[SevenNet-l3i5+D3(BJ) (machine-learned potential)] As4Ga3In2N (R3m): lowest zone-center optical phonon frequency (negative if imaginary) = 27.58 cm⁻¹
[PBEsol] Li2O (Fm-3m), (001)-plane biaxial strain: +3.6% (remark: without LO-TO splitting): highest Γ-point phonon frequency = 543 cm⁻¹; vs measured: unstrained Li2O (antifluorite, Fm-3m): highest zone-centre phonon 520 cm⁻¹ (powder, Raman spectroscopy)
[r²SCAN] Al9Ta2Ti (Fmmm): heat of formation = -0.40 eV per atom
[r²SCAN] Al3O6Y (R3), +0.8% [0001] uniaxial strain (remark: doubtful): direction-averaged hole mass mh (harmonic mean) = 2.152 m_e